DFT results

According to DFT (r2SCAN), In5GaP2As4 (P4mm) (at 1.5 GPa) has a D(E) averaged from about 0.4 eV below to about 0.4 eV above E_F of 0.447 states/eV per atom.

At the SCAN+rVV10 level, AlAgClBr3 (P1, No. 1) shows a theoretical energy band gap of 3.70 eV.

According to hybrid DFT (HSE06), wolframite InTaO4 (P2/c) (+1% biaxial strain in the (001) plane) has a cell parameter a of 4.888 Å, a b-axis lattice constant of 5.862 Å, a c lattice constant of 5.123 Å, a density ρ of 8.142 g/cm³, a nearest-neighbor distance averaged over all atoms of 1.965 Å and a min. O–1NN distance of 1.895 Å. When InTaO4 (P2/c) is measured, a = 4.832 Å (powder XRD, on the paper's own axes).

According to rVV10, CoC4N2H4I2 (Cmmm) has a magnetic moment of 0.08 μB per atom.

At the rev-vdW-DF2 level, Pt2S2SeTe (P1, No. 1) (P1 order with 50% unlike pairs) shows a density ρ of 8.803 g/cm³, a nearest-neighbor distance averaged over all atoms of 2.485 Å, a cell parameter a of 6.369 Å, a b-axis lattice constant of 6.395 Å and a c lattice constant of 7.514 Å.

According to HSE06+D3, PtHf3S2Se6 (P2/m, No. 10) (-1% uniaxial strain along [010]) has a theoretical lowest direct bandgap of 0.885 eV, an energy relative to the unstrained structure of 1.074 meV/atom and a uniaxial stress σ (positive in tension) of -1.376 GPa.

According to PET-OMat-S (machine-learned potential), MnNa2S2 (Ibam, No. 72) (remark: not the ground state) has a G_VRH of 13.53 GPa, a Young's modulus (Voigt–Reuss–Hill average) of 35.12 GPa, a VRH Poisson's ratio of 0.298, a longitudinal wave velocity of the polycrystalline aggregate of 4.355 km/s, a transverse acoustic velocity v_T in polycrystalline form of 2.338 km/s and a Debye temperature from elastic constants of 276.8 K.

According to r2SCAN+rVV10, rutile tin dioxide (-0.8% uniaxial strain along [110]) has an energy relative to the unstrained structure of 0.899 meV/atom and a uniaxial stress σ (positive in tension) of -3.022 GPa.

According to hybrid DFT (HSE06), NbPt3 (Pmmn) (remark: doubtful: it includes the strain energy of another functional's geometry) has an E_f of -0.82 eV atom⁻¹.

According to LAK, CuCNS (P63mc) has a volume per atom of 17.7 Å³/atom. In the lab, CuCNS (Pbca) shows a volume of 16.53 Å³/atom (diffraction).

At the r2SCAN+rVV10 level, carbon dioxide (P42/mnm, No. 136) (at 6 GPa) (remark: doubtful) shows a theoretical lowest direct bandgap of 7.819 eV.

According to DFT (r2SCAN), Sn8Au2Pd3Cu (Pm, No. 6) has a density ρ of 9.402 g/cm³, a nearest-neighbor distance averaged over all atoms of 2.729 Å, a cell parameter a of 7.606 Å, a b-axis lattice constant of 4.350 Å, a c lattice constant of 9.552 Å and a β (conventional cell) of 105.2 °.